Computed values

According to DFT-PBE, a (010)-oriented orthorhombic Ni2GeSi surface in Pmn21, orthorhombic (d_slab = 5.3 Å) has an electron work function of 4.41 eV.
At the r2SCAN+D3(BJ) level, a (100)-oriented orthorhombic HfZrCN surface in Pmn21, orthorhombic (d_slab = 9.7 Å) shows an electron work function of 3.62 eV.
According to HSE06@PBE, orthorhombic tridymite (silica) in C2221, orthorhombic has a theoretical Eg^dir of 7.361 eV. Experiment gives SiO2 (P42/mnm) an optical gap of 8.75 eV (single crystal, 290 K, optical absorption threshold).
At the RPBE level, rhombohedral PtAuSn4 in R-3m, rhombohedral (remark: doubtful) shows a DOS near EF (about ±0.4 eV) of 0.484 states/eV per atom.